SrPdH6 (R-3m), -1.5% uniaxial strain along [0001] by GGA-PBEsol -> static dielectric constant 14
Ca4TeSeF4 (Cmmm) by HSE -> lowest optical phonon at the zone centre (negative if imaginary) 73.25 cm⁻¹
trigonal Se, -3% biaxial strain in the (10-10) plane by r2SCAN+D3(BJ) -> theoretical smallest direct gap 1.654 eV; vs experiment: unstrained Se (P3221): smallest direct gap 1.95 eV (at an unstated temperature)
GaAl3P2Bi2 (R3m), +1.5% biaxial strain in the (0001) plane by HSE03 -> volume 27 Å³ per atom
BaMgPt2Al (I-4m2) by GGA-PBEsol (remark: without LO-TO splitting) -> highest zone-center phonon 294 cm⁻¹
SrCaNBr (P-3m1) by rev-vdW-DF2 -> electron effective mass 0.75 electron masses
ordered Ba0.75Sr0.25O2 (Immm) by GGA-PBEsol -> static dielectric constant 19
Zn3CdSb4P4 (P1) by HSEsol -> theoretical band gap 0.3 eV